First-principles data

moncheite (platinum ditelluride) was studied in r²SCAN+rVV10, where its volume equals 25.0 Å³ per atom. Experimentally, it has a volume of 24.43 Å³/atom (diffraction).